niobium arsenide [Fm-3m] was studied in WC, where its near-Fermi-level density of states (DOS, window half-width ≈ 0.2 eV) equals 0.919 states/eV per atom and its mean Fermi speed equals 5.179 10⁵ m/s.
Within SevenNet-l3i5 (machine-learned potential), ordered Mg0.5Cd0.5Te [R3m] (in the MgZnTe2 lattice) is found to have a lowest zone-centre optic mode frequency (negative when imaginary) of 17.98 1/cm.
Tl3NbSe4 [I-43m] was studied in DFT-PBE, where its CBM effective mass equals 1.21 m_0.
SrPbZrTiO6 [Pmm2] (+3% uniaxial strain along [001], other dimensions held) was studied in PET-MAD-S 1.6 (machine-learned potential), where its strain energy equals 4.677 meV per atom and its uniaxial tensile stress (negative in compression) equals 3.290 GPa.
Within PET-OMat-S (machine-learned potential), YReOs2Si2 [Cmmm] is found to have a lowest zone-centre optic mode frequency (negative when imaginary) of -45.23 1/cm.
K2ClBr [R-3m] (+2.25% biaxial strain in the (0001) plane, other dimensions held) was studied in HSE06@PBE, where its calculated direct band gap equals 5.712 eV.
Within WC, CoCu [R-3m] is found to have a bulk modulus B of 203 GPa.
WSeTe [P-6m2] (+3% biaxial strain in the (0001) plane) was studied in GLLB-SC, where its CBM effective mass equals 0.42 m_0.
MgCrPBr [Pmm2] (+1.5% shear strain between [010] and [001]) was studied in DFT (LDA), where its net spin moment equals 1.0 μB/atom.
Within DFT (LDA), GeZnS2 [P4mm] (under 6 GPa pressure) is found to have an average volume per atom of 17 Å³ per atom.
HfZr3CN3 [Amm2] was studied in DFT-PBEsol, where its cell length a equals 3.227 angstrom, its b equals 6.473 angstrom, its unit-cell parameter c equals 9.136 angstrom, its volumetric mass density equals 8.809 g/cm^3, its ⟨dNN⟩ equals 2.266 angstrom and its minimum distance from N to its nearest neighbors equals 2.258 angstrom.
Within DFT-PBEsol, Rb2CrF6 [Fm-3m] is found to have an average volume per atom of 17 Å³ per atom. When it is measured, the volume is 17.20 Å³/atom (diffraction).
Within SevenNet-l3i5 (machine-learned potential), ordered Mg0.5Cd0.5Se [P3m1] is found to have an average volume per atom of 29 Å³ per atom.
Li2TaNbO6 [P4/m] was studied in mBJ (remark: doubtful), where its direction-averaged hole mass mh (harmonic mean) equals 1.998 m_0.
orthorhombic barium bromide [Pnma] was studied in DFT-PBE, where its calculated direct band gap equals 4.231 eV.
RuIr3Si8 [C2/m] was studied in DFT-PBE, where its near-Fermi-level density of states (DOS, window half-width ≈ 0.4 eV) equals 0.433 states/eV per atom.
ordered In0.8Ga0.2Sb [R3m] was studied in PET-OMat-S (machine-learned potential), where its Voigt–Reuss–Hill shear modulus equals 17.65 GPa, its polycrystalline Young's modulus (Hill) equals 46.00 GPa, its elastic constant C11 equals 65.91 GPa, its elastic constant C12 equals 27.98 GPa, its elastic constant C13 equals 22.24 GPa and its elastic constant C33 equals 74.64 GPa.
AlInGa4As6 [Cm] (+3.6% equibiaxial strain in (001)) was studied in MACE-MPA-0 (machine-learned potential), where its strain energy equals 23.82 meV per atom and its mean in-plane stress σ∥ (positive = tensile) equals 4.023 GPa.
InGa3AlSb5 [R3m] (+1% equibiaxial strain in (0001)) was studied in revTPSS, where its average volume per atom equals 31 Å³ per atom.
Within PBE0@PBE, orthorhombic barium hydride is found to have a calculated direct band gap of 5.118 eV.
Within MACE-MPA-0 (machine-learned potential), Ag2CuSn [Pmm2] is found to have an average volume per atom of 18 Å³ per atom.
A 2D sheet of ordered W0.5Mo0.5S2 (biaxial in-plane strain ε = +0.5%) was studied in DFT-r2SCAN, where its calculated VBM–CBM gap equals 1.7 eV.
Within PET-MAD-S 1.6 (machine-learned potential), tin carbide [P63mc] is found to have a bulk modulus B of 135 GPa.
oxygen [P3221] was studied in r2SCAN+D3(BJ) (remark: doubtful), where its CBM effective mass equals 3.05 m_0.